Task: estimate the r2SCAN meta-GGA result for Nb2CuC MAX phase.
Answer: √⟨v_F²⟩ 3.95 10⁵ m/s

Q: What does r2SCAN+rVV10, averaged at 300 K give for the potassium copper aluminum telluride KCuAl2Te4 (Ama2, orthorhombic)?
A: The mean hole effective mass mh* is 0.48 m_0.

Task: estimate the r2SCAN+rVV10 result for the thallium platinum sulfide Tl2PtS2 (Cmce, orthorhombic).
Answer: theoretical density 9.52 g/cm3, cohesive energy Ec 3.86 eV/atom and density of states at the Fermi level 0.031 per eV per atom

Q: What does r2SCAN meta-GGA give for alpha-P3N5 (C2/c, monoclinic)?
A: The total magnetic moment per atom is 0.00 μB per atom.

Task: estimate the r2SCAN, of the electrons alone, at long wavelengths result for the potassium lanthanum oxide KLaO2 (R-3m, rhombohedral).
Answer: refractive index n 1.862 and n_max − n_min 0.191

Task: estimate the r2SCAN meta-GGA result for orthorhombic SrSnO3 (Pnma).
Answer: DOS effective mass of electrons mde 0.36 m_0, minimum directional electron effective mass 0.33 m_0, electron effective mass in the heaviest direction 0.40 m_0, splitting between the lowest and next conduction bands at the conduction band minimum 3.16 eV, DOS effective mass md* for holes 3.74 m_0 and smallest principal effective mass of holes 1.92 m_0

Q: What does G0W0 with the Bethe-Salpeter equation (from r2SCAN) give for NaBC4O8 (I-42m, tetragonal) (remark: estimated for the indirect exciton, with the direct one at 4.49 eV)?
A: The theoretical G0W0+BSE optical gap is 4.36 eV.

Q: What does r2SCAN meta-GGA give for the aluminum iodide AlI3 (Pnma, orthorhombic)?
A: The clamped-ion permittivity ε∞ computed with the r2SCAN functional is 3.78.

Task: estimate the r2SCAN meta-GGA result for intermetallic TiAuGa (F-43m, cubic).
Answer: theoretical minimum direct band gap 1.13 eV

Task: estimate the r2SCAN meta-GGA result for YAlGe (Cmcm).
Answer: ΔEf -0.72 eV/atom

Q: What does r2SCAN meta-GGA give for the silver iodide AgI (R3m, rhombohedral)?
A: The low-frequency dielectric constant is 11.9.
Experiment gives AgI (sphalerite, F-43m) a static permittivity of 10.

Q: What does r2SCAN+rVV10 give for Zr2PTe2 (R-3m, rhombohedral)?
A: The planar-surface αs is 57 %, the Q_LSP (−ε′/ε″) at 633 nm is 0.00, the 633 nm reflectivity is 39 %, the visible light transmittance of a film 10 nm thick is 30 %, the polarization contrast in reflectance at 633 nm is 14 points and the ratio of the two largest principal plasma energies (smaller/larger) is 1.

Task: estimate the r2SCAN meta-GGA result for the molybdenum boride MoB4 (R-3m, rhombohedral).
Answer: theoretical density 5.60 g/cm3, cohesive energy Ec 6.30 eV/atom and density of states at the Fermi level 0.158 per eV per atom
Experimentally, MoB4 (P63/mmc) has a density of 6.176 g/cm³.

Q: What does r2SCAN meta-GGA give for CsCl-type ScRh?
A: The theoretical density is 7.42 g/cm3, the energy above the convex hull of competing phases is -132 meV per atom, the cohesive energy Ec is 5.81 eV/atom and the density of states at the Fermi level is 0.27 per eV per atom.

Q: What does r2SCAN, for the best-conducting or the mean polarisation give for Sr2W2O3N3 (R-3m)?
A: The energy of the lowest-lying plasmon mode for the most conducting or the mean polarization is 1.55 eV.

Q: What does G0W0@r2SCAN (with r2SCAN's spin-orbit coupling added) give for Pb2(CO3)I2 (P4/mbm, tetragonal)?
A: The theoretical minimum direct band gap (G0W0+SOC) is 2.84 eV and the lowest direct bandgap relative to the fundamental bandgap (one-shot GW with spin-orbit interaction) is 0.00 eV.

Q: What does r2SCAN meta-GGA give for intermetallic Mg3Sn (I4/mmm, tetragonal)?
A: The ΔEf is -0.11 eV/atom.

Task: estimate the r2SCAN+U result for Li6AlCrO4F4 (P2/c).
Answer: theoretical density 3.30 g/cm3 and energy above the convex hull of competing phases 3 meV per atom

Task: estimate the r2SCAN+rVV10 result for orthorhombic Tl3PbBr5.
Answer: total magnetic moment per atom 0.00 μB per atom

Q: What does r2SCAN+rVV10 give for the cesium phosphide Cs2P3 (Fmmm, orthorhombic)?
A: The theoretical Kane energy EP of the lowest direct interband transition is 0.03 eV.

Q: What does r2SCAN meta-GGA give for TiAsTe (Immm)?
A: The volume is 20.3 Å3/atom.
When it is measured, the volume is 20.00 Å³/atom (153 K, diffraction).

Task: estimate the r2SCAN meta-GGA result for SbOCl (P2_1/c, monoclinic).
Answer: theoretical Kane energy EP of the lowest direct interband transition 0.03 eV

Task: estimate the r2SCAN meta-GGA result for the sodium silver hafnium oxide Na3AgHf2O6 (C2/m, monoclinic) (temperature: 300).
Answer: phonon thermal conductivity κph in the direction where it is highest, from the Boltzmann equation with r2SCAN at 300 K 2.40 W m-1 K-1, smallest principal value of the lattice thermal conductivity tensor at 300 K from the Boltzmann transport equation with r²SCAN 1.46 W m-1 K-1, κL anisotropy (max/min) at 300 K from the r²SCAN phonon BTE 1.64, κL (avg., isotopically pure, 300 K, r2SCAN-BTE) 2.04 W m-1 K-1, r2SCAN average phonon linewidth-to-frequency ratio at 300 K 4.4 % and ratio of coherence conductivity κc to total lattice thermal conductivity κL at 300 K (BTE with the r2SCAN functional) 18 %

Q: What does HSE06 hybrid DFT give for γ-MgH2 (Pbcn)?
A: The theoretical minimum direct band gap is 4.89 eV.